ordered CoZnSn0.5Ge0.5 (Cm), (2+2) SL by MACE-MPA-0 (machine-learned potential) -> volume 16 Å³/atom
HgAgHf4N2 (P-3m1), (2+2) SL by HSE -> density of states within about 0.4 eV of the Fermi level 0.320 states/eV per atom
InPdV2Nb2 (Cmmm), (1+1) SL by PET-OMAD-S (machine-learned potential) -> shear modulus (Hill average) 43.57 GPa, Young's modulus (Hill average) 119.7 GPa, highest zone-centre vibration of the computed cell 227.7 cm⁻¹, Poisson's ratio (Hill average) 0.374, longitudinal speed of sound in a polycrystal 4.949 km/s, transverse speed of sound in a polycrystal 2.223 km/s
YBiO3 (P3m1), 1 + 1 superlattice by BLYP -> transverse speed of sound in a polycrystal 2.148 km/s, elastic Debye temperature 288.7 K
Y2SnGe (Amm2), 1 + 1 superlattice by vdW-DF-C09 (remark: doubtful: it includes the strain energy of another functional's geometry) -> energy of formation -0.9 eV/atom
YScN2 (P4/mmm), 3 + 3 superlattice by r²SCAN -> shear modulus (Hill average) 140.7 GPa, Young's modulus (Hill average) 336.0 GPa, Poisson's ratio (Hill average) 0.194, longitudinal speed of sound in a polycrystal 8.523 km/s, transverse speed of sound in a polycrystal 5.252 km/s, elastic Debye temperature 730.4 K
Zr2C (P-3m1) by r²SCAN -> volume 17 Å³/atom
TiPtGeSi (Pm) by SevenNet-0 (machine-learned potential) -> elastic Debye temperature 253.2 K
SnS2 (I-42d) by r²SCAN -> mean electron mass 0.38 m_e
CoRhAg (Pmm2) by LDA -> net moment 0.7 μB/atom
NiZnGa (P42/mmc) by r²SCAN -> volume 15 Å³/atom
ordered Ca3Si0.5Ge0.5O (P4/mmm), (1+1) SL by HSE03 (remark: doubtful: differences from other cells or methods may come from unequal k-meshes, smearings or other settings) -> calculated band gap 0.4 eV; vs experiment: Ca3Si0.5Ge0.5O (alloy, Pnma): band gap = 0.84 eV (diffuse reflectance)
BaCaSi4 (P6/mmm), 1 + 1 superlattice by LDA -> energy of formation -0.4 eV/atom
ZrHfB (P2/c), (2+2) SL by GGA-PBEsol -> volume 16 Å³/atom
InAlPt (P4/nmm), (1+1) SL by GGA-PBEsol -> volume 19 Å³/atom
Pd4YCaSi2P2 (P4mm), (1+1) SL by r²SCAN -> volume 17 Å³/atom